crystal  symmetry  system  theory  result  expt.
Si  -  sheet  PBEsol  nearest-neighbor distance averaged over all atoms 2.243 Å; out-of-plane distance between the outermost atoms 0.000 Å; lattice parameter a 3.885 Å; average nearest-neighbor distance at the 3-coordinate Si site 2.243 Å  -
AuIn4  Ccce  -  PW91  density of states N(E) averaged over approximately E_F ± 0.2 eV 0.389 states/eV per atom  -
YScSi2O7  C2  +3.6% equibiaxial strain in (001), other strain components zero  r2SCAN  lowest zone-center optical phonon frequency (negative if imaginary) 112.2 cm⁻¹; average high-frequency dielectric constant 3.218; mean long-wavelength refractive index 1.794  -
Mg2AgCd  Fm-3m  pressure: 2 GPa  revPBE+D3(BJ)  mean atomic volume 17.7 A^3/atom  -
TaCoIr  Imma  -  SevenNet-l3i5 (machine-learned potential)  shear modulus (VRH average) 87.70 GPa; aggregate Young's modulus Y (VRH) 240.0 GPa; Hill-averaged Poisson ratio 0.368; longitudinal wave speed c_L in a polycrystal 5.021 km s⁻¹; isotropic aggregate V_S 2.294 km s⁻¹; Debye temperature from elastic constants 316.7 K  -
TiTaAl4  Amm2  -  PBEsol  longest Ta bond length in the first coordination shell 3.011 Å  -
TaMnFe  Amm2  -  PBEsol  total magnetic moment per atom 0.02 Bohr magnetons per atom  -
Ti2Nb3N5  C2/m  uniaxially strained by +1% along [100]  r2SCAN  longest Nb bond length in the first coordination shell 2.225 Å; average strain perpendicular to the loading direction -0.282 %  -
Sn2Ge2SSe3  Pm  +3% biaxial strain in the (001) plane  r2SCAN+rVV10  lattice parameter a 9.344 Å; lattice parameter b 4.033 Å; lattice constant c 10.96 Å; ρ 5.242 g cm⁻³; nearest-neighbor distance averaged over all atoms 2.587 Å; shortest Ge–neighbor distance in the first coordination shell 2.409 Å  -
Sc3In2N5  I4/mmm  +1.5% equibiaxial strain in (001), other strain components zero  LDA  calculated E_g^dir 0.333 eV  -
TiCo2Al  P4/mmm  -  LDA  total magnetic moment per atom 0.02 Bohr magnetons per atom  TiCo2Al (Fm-3m): saturation moment per atom = 0.185 μB
InCuO  Cmme  -  PBEsol  lattice parameter a 5.944 Å; lattice parameter b 8.503 Å; lattice constant c 4.042 Å; ρ 6.320 g cm⁻³; nearest-neighbor distance averaged over all atoms 1.992 Å  -
K2SnBr3I3  Fmm2  -  PET-MAD-S 1.6 (machine-learned potential)  formation energy per atom -1.30 eV per atom  -
MnFeP2Se6  -  sheet  PBEsol  out-of-plane distance between the outermost atoms 3.261 Å; d_avg (Se site to first-shell neighbours) 2.221 Å  -
AgInW2O8  P2/c  -2.4% (001) biaxial strain  MACE-MPA-0 (machine-learned potential)  mean atomic volume 13.0 A^3/atom  unstrained AgInW2O8 (P2/c): volume = 12.95 Å³/atom (diffraction)
Cd2LiGe  F-43m  at 3 GPa  r2SCAN  density of states N(E) averaged over approximately E_F ± 0.2 eV 0.342 states/eV per atom; average Fermi velocity 10.04 10⁵ m/s  -